First-principles data

[r2SCAN] B2 AuZn (Pm-3m): formation energy = -0.22 eV per atom [experiment: formation enthalpy -46.1 kJ/mol (298 K)]
[r²SCAN+rVV10] Ho2CrO2S4 (P21/c): formation energy = -2.25 eV per atom
[r2SCAN] cubic NiS2: shear modulus = 70 GPa, Young's modulus = 168 GPa
[r2SCAN] La2NbO4 (I-42m): net magnetic moment = 0.00 μB per atom
[r2SCAN] NdZr3Ta2 (P4/mmm) (remark: 4f moments left out): net magnetic moment = 0.00 μB per atom
[HSE06] MgB7 (Amm2): calculated band gap = 1.37 eV [experiment: MgB7 (Imma): band gap 1.9 eV (single crystal, UV-vis spectroscopy)]
[r²SCAN+rVV10] Al2Sn2O5 (P-1): volume = 13.7 Å³ per atom
[r2SCAN] Cs2KAs (F-43m), (100) surface plane: surface energy = 0.21 J/m²
[r²SCAN+rVV10] LaYTe3 (C2/c), spin-paired calculation: density = 5.34 g/cm³, cohesive energy = 4.92 eV/atom
[r2SCAN] Ba3FeTiN4 (C2/m): largest atomic moment = 2.54 μB, magnetisation = 0.00 T, lead of parallel spins over the best other order = -349 meV per magnetic atom
[r²SCAN+rVV10] NaRu(OH)6 (R-3): density = 3.13 g/cm³, energy above competing phases = 28 meV/atom, cohesive energy = 3.95 eV/atom
[r²SCAN+rVV10] Pb3TiO6 (Cmc21): volume = 15.2 Å³ per atom
[r2SCAN] Th3Mo2Os5 (R-3m): volume = 19.2 Å³ per atom
[r2SCAN] NiS (P63/mmc): bulk modulus = 111 GPa [experiment: NiS (phase not stated): bulk modulus 156 GPa]
[r²SCAN+rVV10] PbBiTe3 (R-3): shear modulus = 12 GPa, Young's modulus = 31 GPa
[PBEsol] Hf3V2C2 (I4/mmm): calculated band gap = 0.00 eV